Computed values

formula; symmetry; system; method; result; lab value
fluorite-type Al2Cu; Fm-3m; +1.5% biaxial strain in the (001) plane; GGA-PBEsol; "near-Fermi-level density of states (DOS, window half-width ≈ 0.2 eV) 0.284 states/eV per atom; ⟨vF⟩ 11.24 10⁵ m/s; energy relative to the unstrained structure 3.305 meV per atom; mean in-plane stress σ∥ (positive = tensile) 2.581 GPa"; -
NaIn; No. 221; -; GGA-PBEsol; "near-Fermi-level density of states (DOS, window half-width ≈ 0.2 eV) 0.518 states/eV per atom; ⟨vF⟩ 10.54 10⁵ m/s"; -
PdAuSn8; No. 21; +3% uniaxial strain along [010], other dimensions held; revPBE; near-Fermi-level density of states (DOS, window half-width ≈ 0.2 eV) 0.459 states/eV per atom; -
NbSnO4; No. 65; -; GGA-PBEsol; near-Fermi-level density of states (DOS, window half-width ≈ 0.2 eV) 0.262 states/eV per atom; -
WC-type NbN; P-6m2; at 12 GPa; GGA-PBEsol; near-Fermi-level density of states (DOS, window half-width ≈ 0.2 eV) 0.118 states/eV per atom; -
bcc Mo; -; at 1.5 GPa; LAK; "near-Fermi-level density of states (DOS, window half-width ≈ 0.2 eV) 0.534 states/eV per atom; ⟨vF⟩ 8.149 10⁵ m/s; Drude plasma energy ħω_p averaged over directions 8.133 eV; orientationally averaged ρλ figure of merit 6.844 10⁻¹⁶ Ω m²"; "Mo (Im-3m): product of resistivity and mean free path 7.7 10⁻¹⁶ Ω m² (film, 295 K, by Fuchs' model, Fuchs-Sondheimer fit of resistivity against thickness); Mo (Im-3m) at ambient pressure: plasma energy 7.2 eV (295 K, Drude fit)"
Ag2GaSn; No. 187; -; GGA-PBE; near-Fermi-level density of states (DOS, window half-width ≈ 0.2 eV) 0.380 states/eV per atom; -
Mn2CoPd; No. 123; -1% uniaxial strain along [001]; LDA; "near-Fermi-level density of states (DOS, window half-width ≈ 0.2 eV) 0.663 states/eV per atom; ⟨vF⟩ 3.032 10⁵ m/s; spin polarisation near the Fermi level 45.32 %; maximum local spin moment 3.366 Bohr magnetons"; -
breithauptite (NiSb); -; -1% uniaxial strain along [0001]; LDA; "near-Fermi-level density of states (DOS, window half-width ≈ 0.2 eV) 0.489 states/eV per atom; ⟨vF⟩ 6.210 10⁵ m/s; energy relative to the unstrained structure 1.095 meV per atom; applied uniaxial stress (σ > 0 for tension) -1.668 GPa"; -
CuZr; Cmcm; -; vdW-DF-cx; "near-Fermi-level density of states (DOS, window half-width ≈ 0.2 eV) 0.922 states/eV per atom; ⟨vF⟩ 2.453 10⁵ m/s"; -
ordered Co2Ge0.5Si0.5; No. 187; at 2.5 GPa; AM05; near-Fermi-level density of states (DOS, window half-width ≈ 0.2 eV) 0.975 states/eV per atom; -
Ta2Nb2Mo2C3; No. 12; +3% biaxial strain in the (001) plane; LDA; near-Fermi-level density of states (DOS, window half-width ≈ 0.2 eV) 0.413 states/eV per atom; -